Computed values

We ran PBE on YSc2N3 in P-3m1 and found that its volume is 13 Å³ per atom. We ran PBE on As2 In3 Sb1 in Imm2, No. 44 (uniaxial [100] strain of -2%) and found that its volume is 32 Å³ per atom. When fluorite-type SnO2 is calculated with LDA, the volume is 11 Å³ per atom. In experiments on SnO2 (P42/mnm), the volume is 11.91 Å³/atom (diffraction). We ran rev-vdW-DF2 on Bi3 Sb1 Te6 in Pm, No. 6 (uniaxial [100] strain of -2.4%) and found that its volume is 34 Å³ per atom. We ran PET-OMat-S (machine-learned potential) on bcc Fe in Im-3m (+2% biaxial strain in the (001) plane) and found that its volume is 12 Å³ per atom. As measured, unstrained Fe (Im-3m) has a volume of 11.76 Å³/atom (298 K, diffraction). We ran PBE on ordered Cd0.2Zn0.8O in Imm2, No. 44 and found that its volume is 13 Å³ per atom. We ran PBE+U on Gd3 O7 Sb1 in Cmcm, No. 63 and found that its volume is 14 Å³ per atom. We ran rev-vdW-DF2 on Pt2 S2 Se1 Te1 in C2/m, No. 12 (uniaxial [010] strain of +0.5%) and found that its volume is 21 Å³ per atom.